## α-SnO, ε_biax = -1.6% in the (100) plane
LDA results
remark: without LO-TO splitting
highest-frequency Γ mode without LO–TO splitting: 475 cm-1

## VW2Si6 (Fmmm)
optB86b-vdW results
DOS within ~0.2 eV of EF: 0.320 states/eV per atom

## hexagonal Mg3SeTe2 (P-6m2)
r²SCAN results
theoretical electronic band gap: 0.95 eV

## orthorhombic WMoSe4 (Pmma)
HSE06@PBE results
theoretical electronic band gap: 1.34 eV
expt.: Mo0.5W0.5Se2 (monolayer, P63/mmc): optical gap = 1.57 eV (monolayer, 300 K, photoluminescence)

## diamond (C)
PBE results
Poisson's ratio (Voigt–Reuss–Hill average): 0.072
calculated Vickers hardness (empirical relation): 78.17 GPa
polycrystalline longitudinal sound velocity: 17.91 km s⁻¹
transverse acoustic velocity vT in polycrystalline form: 12.16 km s⁻¹
Debye temperature derived from elastic moduli: 2211 K
expt.: Poisson's ratio = 0.07 (diamond, indenter), Knoop hardness = 8000 kgf/mm² (diamond, natural), longitudinal speed of sound = 18299 m/s (diamond), transverse speed of sound = 12.31 km/s (cubic, 298 K, quasi-isotropic), Debye temperature = 2230 K (diamond, low-temperature value)

## MnBi (P63/mmc), spins alternating (0001) planes
PBE results
DOS within ~0.4 eV of EF: 0.855 states/eV per atom
largest local magnetic moment (spin contribution): 3.527 Bohr magnetons
total energy relative to the ferromagnetically initialized calculation: 153.6 meV per Mn atom
expt.: MnBi (low-temperature phase (LTP), P63/mmc): ordered moment = 3.8 μB (for Mn, low temperature, approximate, neutron scattering)

## orthorhombic GaInPSb (Pmm2), ε_biax = -1% in the (001) plane
PBE results
V/N: 27.8 Å³/atom

## trigonal In4SeS3 (P3m1)
r²SCAN results
remark: doubtful: it includes the strain energy of another functional's geometry
formation energy from the elements: -0.71 eV/atom

## InAs, +1.5% uniaxial deformation along [111], cell otherwise fixed
SCAN results
theoretical electronic band gap: 0.00 eV
expt.: unstrained InAs (F-43m): band gap = 0.35 eV (bulk)

## orthorhombic LiH2N (Pccn)
PBE+D3(BJ) results
energy relative to the I-4 phase: 20.32 meV/atom

## hexagonal Mg2PbSi (P6_3/mmc)
PBEsol results
lowest zone-centre optic mode frequency (negative when imaginary): -108.0 cm-1

## B2 FeCo (Pm-3m)
r²SCAN results
c44: 143.7 GPa
largest local magnetic moment (spin contribution): 3.045 Bohr magnetons
Poisson's ratio (Voigt–Reuss–Hill average): 0.260
polycrystalline longitudinal sound velocity: 6.448 km s⁻¹
transverse acoustic velocity vT in polycrystalline form: 3.672 km s⁻¹
Debye temperature derived from elastic moduli: 539.7 K
expt.: ordered moment = 2.9 μB (for Fe, ordered alloy, neutron diffraction and magnetometer)

## Ta2O5 (Cmmm)
PBE results
remark: doubtful
electron effective mass m*: 0.42 m₀

## hexagonal LaTiAl4 (P6/mmm)
PET-MAD-S 1.6 (machine-learned potential) results
lowest zone-centre optic mode frequency (negative when imaginary): 103.5 cm-1

## orthorhombic Cd7S3Se2Te2 (Imm2), ε_biax = +1% in the (010) plane
PBE results
V/N: 30.1 Å³/atom

## orthorhombic MgSiN2, +2.4% uniaxial deformation along [010], cell otherwise fixed
HSE03 results
theoretical electronic band gap: 5.01 eV
expt.: unstrained MgSiN2 (wurtzite-type superstructure, orthorhombic, Pna21): band gap = 5.6 eV (powder, X-ray absorption and emission spectroscopy)

## InTe-II, -3% uniaxial deformation along [001], cell otherwise fixed
PBE+D3(BJ) results
remark: doubtful
E_strain: 9.570 meV/atom

## PbI2, 2D slab
PBE0@PBE results
CBM depth below vacuum: 3.21 eV

## orthorhombic Nb3W2Mo2 (Fmm2), ε_biax = +2.25% in the (001) plane
PBEsol results
theoretical electronic band gap: 0.00 eV

## rhombohedral perovskite GaLaO3
PBE results
a: 5.595 Å
unit cell dimension c: 13.46 Å
theoretical density: 7.006 g/cm^3
average nearest-neighbor distance: 2.086 Å
minimum first-shell distance around La: 2.412 Å
longest La–X distance (X = first-shell neighbor): 2.412 Å
expt.: a = 5.543, c = 13.433 Å (diffraction); GaLaO3 (perovskite, Pnma): density = 7.208 g/cm³ (from unit-cell volume)

## rhombohedral BaSc2HfO6 (R32)
r²SCAN results
formation energy from the elements: -3.46 eV/atom

## trigonal Cd4SSeTe2 (P3m1)
PBEsol results
formation energy from the elements: -0.46 eV/atom

## hexagonal TaVN2 (P-6m2)
PET-OMAD-S (machine-learned potential) results
c44: 197.4 GPa
Poisson's ratio (Voigt–Reuss–Hill average): 0.219
polycrystalline longitudinal sound velocity: 7.293 km s⁻¹
transverse acoustic velocity vT in polycrystalline form: 4.375 km s⁻¹
Debye temperature derived from elastic moduli: 678.3 K

## orthorhombic Li5PS4Cl2 (Amm2), -0.75% uniaxial strain parallel to [010]
LDA results
V/N: 17.3 Å³/atom